tetragonal cadmium sulphide (No. 129)
functional: HSE06
theoretical E_g: 2.0 eV
measured: CdS (hexagonal (greenockite)): band gap 2.42 eV (direct)

tetragonal Tl4PbTe3 (No. 140)
functional: r²SCAN+rVV10
theoretical E_g: 0.4 eV
measured: band gap 0.19 eV (tetragonal, single crystal, ellipsometry / UV-vis diffuse reflectance)

CuGe12Si16P3 (P1)
functional: HSE06
theoretical E_g: 0.6 eV

Cu2MgTiO4 (C2/m)
functional: DD-r²SCANH with spin-orbit coupling
theoretical E_g: 2.0 eV

tetragonal Cd2GeSiP4 (No. 82)
functional: DD-r²SCANH with spin-orbit coupling
theoretical E_g: 2.1 eV

tetragonal Ba2HfNb4O9 (No. 123)
functional: r2SCAN
theoretical E_g: 0.0 eV

tetragonal ZnBe3Te4 (No. 121)
functional: HSE06
theoretical E_g: 2.7 eV

monoclinic Be2GeSiBN5 (No. 5)
functional: HSE06
theoretical E_g: 4.6 eV

Rb2SiO3 (Cmce)
functional: HSE06
theoretical E_g: 5.5 eV

Cd27Be6Ga2S35 (P1)
functional: r²SCANh
theoretical E_g: 1.3 eV

orthorhombic AlB12C6N10 (No. 38)
functional: r2SCAN
theoretical E_g: 1.3 eV

monoclinic Ca2DyNbO6 (No. 7)
functional: HSE06
remark: 4f levels left out
theoretical E_g: 5.4 eV

Cs2WO4 (Pnma)
functional: HSE06
theoretical E_g: 6.6 eV

CdBeTe2 (I-42d), start: r²SCAN
functional: GW (G0W0 from r²SCAN)
theoretical E_g: 3.0 eV

tetragonal BeZnGe2As4 (No. 121)
functional: HSE06
theoretical E_g: 0.5 eV

triclinic NaSr4GdAg6(AsO4)6 (No. 2)
functional: HSE06
theoretical E_g: 3.1 eV

trigonal B2AsP (No. 156)
functional: HSE06
theoretical E_g: 1.5 eV

LiTa4Se8 (P63/mmc)
functional: r²SCAN+rVV10
theoretical E_g: 0.0 eV

Li6Ba8Ca2NF23 (I4/mmm)
functional: HSE06
theoretical E_g: 3.5 eV

rhombohedral Tm2CS (No. 166)
functional: HSE06
remark: 4f levels left out
theoretical E_g: 0.3 eV

tetragonal Gd4Cr4SiO20 (No. 88)
functional: HSE06
theoretical E_g: 3.3 eV

monoclinic Ag2Hg2SiSe2S3 (No. 5)
functional: r2SCAN
theoretical E_g: 0.8 eV

rhombohedral In3AlS6 (No. 146)
functional: DD-r²SCANH with spin-orbit coupling
theoretical E_g: 2.2 eV

hexagonal yttrium orthoferrite (No. 185)
functional: r²SCAN+U
theoretical E_g: 2.0 eV
measured: YFeO3 (Pnma): band gap 2.58 eV (indirect, n-type)